formula; symmetry; method; volume [Å³/atom]; expt.
As23 Ir8 N1; Pm; r²SCAN; 18.9; -
Na1 O7 V3; Pnma; r2SCANh; 12.5; -
Ba2OTe; P4/nmm; r2SCAN+rVV10; 31.7; volume 31.49 Å³/atom (200 K, diffraction)
Gd2Mo2O7; Fd-3m; r²SCAN; 12.6; -
Ba3O; Cmme; r2SCAN+rVV10; 54.1; -
Al1 Cd1 S1 Sb1; Pca21; r2SCAN+rVV10; 26.7; -
HgCdTe2; R3m; HSE06+D3; 33.4; -
Fe12GaSi3; R-3m; r²SCAN; 11.4; -